Computed values

When a configurationally random alloy of CdMgTe (Cd fraction 0.114) (F-43m, #216) is calculated with r²SCAN+rVV10, the volume per atom is 34 Å^3/atom.

As measured, Bi2O2(TeO3) (Aem2) has a volume of 16.48 Å³/atom (diffraction). When orthorhombic Bi2O2(TeO3) (Aem2, #39) is calculated with r²SCAN+rVV10, the volume per atom is 16 Å^3/atom.